First-principles data

LaPt4In (F-43m), -1% biaxial strain in the (001) plane
functional: DFT-PBEsol
V/N: 18.4 Å³ per atom

Li6PBi (P-6m2), -0.75% equibiaxial strain in (0001)
functional: DFT-PBEsol
V/N: 17.5 Å³ per atom

Sr4Fe4O11 (Cmmm), uniaxially strained by -1% along [001]
functional: DFT-r2SCAN
V/N: 12.0 Å³ per atom
experiment: unstrained Sr4Fe4O11 (Cmmm): volume 12.17 Å³/atom (diffraction)

Ga2O3 (P-3m1)
functional: DFT-PBE
V/N: 11.8 Å³ per atom
experiment: Ga2O3 (C2/m): volume 10.44 Å³/atom (273 K, diffraction)

CaGa2SnO6 (R-3), external pressure of 3 GPa
functional: PET-OMat-S (machine-learned potential)
V/N: 13.0 Å³ per atom

Cd2SeTe (P3m1)
functional: DFT (LDA)
V/N: 30.6 Å³ per atom

InGa2As2Sb (P3m1)
functional: DFT-PBEsol
V/N: 26.6 Å³ per atom

PbHfO2S (P4/mmm)
functional: DFT-PBE
V/N: 17.7 Å³ per atom

K2ZnC2O6 (R-3m)
functional: MACE-MPA-0 (machine-learned potential)
V/N: 13.2 Å³ per atom

Mo4IrPt2Ag (Pmm2), +0.75% equibiaxial strain in (001)
functional: DFT-r2SCAN
V/N: 15.4 Å³ per atom

ZrCo2 (Fd-3m), +1% biaxial strain in the (001) plane
functional: EAM (force field)
V/N: 14.0 Å³ per atom
experiment: unstrained ZrCo2 (Fd-3m): volume 13.89 Å³/atom (diffraction)

K2PtC2 (P-3m1)
functional: DFT-PBEsol
V/N: 23.1 Å³ per atom

InGa3AlP5 (R3m), +0.75% equibiaxial strain in (0001)
functional: DFT-PBEsol
V/N: 21.4 Å³ per atom

W3Zr4MoSi8 (Pm)
functional: DFT-PBEsol
V/N: 15.6 Å³ per atom

Cu2NiAl (Fm-3m)
functional: MACE-MPA-0 (machine-learned potential)
V/N: 12.1 Å³ per atom

CaSnMoO6 (P312)
functional: DFT-PBE
V/N: 13.8 Å³ per atom

CdHg3S2Se2 (P3m1)
functional: PET-OMAD-S (machine-learned potential)
V/N: 26.9 Å³ per atom

rock-salt ScN (Fm-3m)
functional: PW91
V/N: 11.5 Å³ per atom
experiment: volume 10.94 Å³/atom (diffraction)

Co5PdNi4 (P3m1), -1.5% equibiaxial strain in (0001)
functional: SevenNet-0 (machine-learned potential)
V/N: 11.2 Å³ per atom

ScAl3O6 (Cm), +2.4% equibiaxial strain in (100)
functional: WC
V/N: 10.5 Å³ per atom

Sc2InGaS6 (R3)
functional: SevenNet-0 (machine-learned potential)
V/N: 21.0 Å³ per atom

scandium orthoaluminate (R3c), uniaxially strained by -3.6% along [0001]
functional: SevenNet-l3i5+D3(BJ) (machine-learned potential)
V/N: 9.6 Å³ per atom
experiment: unstrained ScAlO3 (Pnma): volume 9.30 Å³/atom (293 K, diffraction)

InGaAl2Se6 (P-3m1)
functional: DFT-PBEsol
V/N: 23.5 Å³ per atom

Sr2HfTiO6 (P4/mmm)
functional: DFT-PBEsol
V/N: 12.8 Å³ per atom